Calculations on rhombohedral Mo7Co6 (#166) (uniaxial strain ε = +3% along [1-100]) with DFT-PBEsol yield a volume of 13 Å³ per atom. Calculations on rhombohedral In6AlN5Sb2 (#160) with PET-OMAD-S (machine-learned potential) yield a volume of 19 Å³ per atom. Calculations on orthorhombic Hg6S2SeTe3 (#47) with r2SCAN+rVV10 yield a volume of 25 Å³ per atom. Calculations on tetragonal Hg2OS (#122) with DFT-PBEsol yield a volume of 21 Å³ per atom. In the lab, unstrained MoNi3 (Pmmn) shows a volume of 11.90 Å³/atom (diffraction). With EAM (force field), we obtain for MoNi3 (Pmmn) (+1.2% biaxial strain in the (010) plane) (remark: doubtful: it relaxed to a cell whose proportions differ from the given one's by over 8%) a volume of 12 Å³ per atom. With MACE-MPA-0 (machine-learned potential), we obtain for orthorhombic Ru6In5Sn (#65) ((001) plane strained biaxially by +1%) a volume of 17 Å³ per atom. With DFT-PBEsol, we obtain for tetragonal Bi2O2Te (bismuth oxytelluride) (#139) a volume of 20 Å³ per atom. Calculations on orthorhombic Ni2S (#63) with vdW-DF2 yield a volume of 16 Å³ per atom. When TlAgSe (Pnma) is measured, the volume is 25.11 Å³/atom (diffraction). With rev-vdW-DF2, we obtain for tetragonal TlAgSe (#129) a volume of 25 Å³ per atom. Calculations on orthorhombic MoAl (#51) with PET-OMAD-S (machine-learned potential) yield a volume of 15 Å³ per atom. With PET-OMAD-S (machine-learned potential), we obtain for monoclinic PdNiSi2 (#11) (under an applied pressure of 6 GPa) a volume of 13 Å³ per atom. Calculations on cubic Nb6MnMg (#200) with hybrid DFT (HSE06) yield a volume of 17 Å³ per atom. Calculations on PbZn6Te7 (R3m) with DFT-PBEsol yield a volume of 30 Å³ per atom. Calculations on rhombohedral Ta2W3Al2 (#166) with SCAN yield a volume of 16 Å³ per atom. Calculations on Sc2HfNiCu2Al3 (Imm2) with DFT-PBEsol yield a volume of 16 Å³ per atom. With DFT-PBEsol, we obtain for PbSrTi2O6 (P4/mmm) (at 2 GPa) a volume of 12 Å³ per atom. With rev-vdW-DF2, we obtain for Zr5Se8Te2 (P3m1) (-2% biaxial strain in the (0001) plane) a volume of 25 Å³ per atom. Calculations on rhombohedral Pb2CdSnTe4 (#160) (under an applied pressure of 0.5 GPa) with DFT (r2SCAN) yield a volume of 32 Å³ per atom. With DFT (LDA), we obtain for trigonal CdHgZnTe3 (#156) a volume of 31 Å³ per atom. With DFT (LDA), we obtain for tetragonal SiGa (#119) a volume of 16 Å³ per atom. Experimentally, SrPbF6 (P42/mmc) has a volume of 15.20 Å³/atom (diffraction). With DFT-PBEsol, we obtain for rhombohedral SrPbF6 (strontium hexafluoroplumbate) (#148) a volume of 21 Å³ per atom. Calculations on hexagonal Hf3Co2Li3 (#189) with DFT (r2SCAN) yield a volume of 17 Å³ per atom. Measurements on unstrained V4O9 (Pnma) find a volume of 11.76 Å³/atom (diffraction). With DFT-PBEsol, we obtain for orthorhombic V4O9 (#62) (uniaxial strain ε = +0.5% along [010]) a volume of 11 Å³ per atom. In the lab, ZrRh (Pm-3m) shows a volume of 17.24 Å³/atom (diffraction). Calculations on CsCl-type ZrRh with vdW-DF-cx yield a volume of 17 Å³ per atom.